{"compound": "HfCoNiSi₂", "space_group": "C2", "method": "PET-OMat-S (machine-learned potential)", "bulk modulus [GPa]": 179}
{"compound": "K₂SbNbO₆", "space_group": "P4/mmm", "method": "SevenNet-0 (machine-learned potential)", "bulk modulus [GPa]": 158}
{"compound": "B₅P₂As₂Sb", "space_group": "I4̄m2", "method": "GFN1-xTB (tight binding)", "bulk modulus [GPa]": 153}
{"compound": "melilite-type La₂Si₃N₄O₃", "method": "PBE", "bulk modulus [GPa]": 149}
{"compound": "Ir11Ni", "space_group": "P-6m2", "method": "PET-OMat-S (machine-learned potential)", "bulk modulus [GPa]": 323}
{"compound": "ordered GaSb₀.₂₅As₀.₇₅", "space_group": "P4̄3m", "method": "PET-MAD-S 1.6 (machine-learned potential)", "bulk modulus [GPa]": 59}
{"compound": "face-centered cubic Pt", "method": "TPSS", "bulk modulus [GPa]": 272, "experimental value": "bulk modulus = 278.3 GPa (fcc)"}
{"compound": "InSc₂N₃", "space_group": "I4/mmm", "method": "PBE", "bulk modulus [GPa]": 183}
{"compound": "rock-salt SnTe", "space_group": "Fm3̄m", "method": "LDA", "bulk modulus [GPa]": 52, "experimental value": "bulk modulus = 42 GPa (NaCl type, mean cation polyhedral modulus, equals crystal's by symmetry)"}
{"compound": "Nb₃AsP₂", "space_group": "C2", "method": "PBEsol", "bulk modulus [GPa]": 193}
{"compound": "rock-salt ZrN", "space_group": "Fm-3m", "method": "MACE-MPA-0 (machine-learned potential)", "bulk modulus [GPa]": 250, "experimental value": "bulk modulus = 216 GPa (single crystal, from measured single-crystal elastic constants)"}
{"compound": "L10 NiFe", "space_group": "P4/mmm", "method": "MACE-MPA-0 (machine-learned potential)", "bulk modulus [GPa]": 180}
{"compound": "In2PSb", "space_group": "P-4m2", "method": "PBE", "bulk modulus [GPa]": 46}
{"compound": "rock-salt LaAs", "method": "PBEsol", "bulk modulus [GPa]": 71, "experimental value": "bulk modulus = 92 GPa"}
{"compound": "AgBiSbI", "space_group": "R3m", "method": "MACE-MPA-0+D3(BJ) (machine-learned potential)", "bulk modulus [GPa]": 26}
{"compound": "InS", "space_group": "P6₃/mmc", "method": "PBE+D3(BJ)", "bulk modulus [GPa]": 30}
{"compound": "In₆As₅N", "space_group": "P31m", "method": "PBEsol", "bulk modulus [GPa]": 64}
{"compound": "face-centered cubic Ti", "method": "LDA", "bulk modulus [GPa]": 122, "experimental value": "Ti (P63/mmc): bulk modulus = 104 GPa (293 K)"}
{"compound": "Pb₃C₂Ge", "space_group": "I4̄m2", "method": "PET-MAD-S 1.6 (machine-learned potential)", "bulk modulus [GPa]": 63}
{"compound": "zinc-blende GaBi", "method": "LDA", "bulk modulus [GPa]": 46}
{"compound": "ordered W₀.₅Mo₀.₅O₂", "space_group": "Cmmm", "method": "MACE-MPA-0 (machine-learned potential)", "remark": "doubtful: it relaxed to a cell whose proportions differ from the given one's by over 8%", "bulk modulus [GPa]": 205}
{"compound": "LaPdGa₂", "space_group": "Cmmm", "method": "MACE-MPA-0 (machine-learned potential)", "bulk modulus [GPa]": 71}
{"compound": "Ti2TaNi2Al11", "space_group": "P4mm", "method": "PET-OMat-S (machine-learned potential)", "bulk modulus [GPa]": 113}
{"compound": "Sc2BiO4I", "space_group": "P4/mmm", "method": "MACE-MPA-0 (machine-learned potential)", "bulk modulus [GPa]": 84}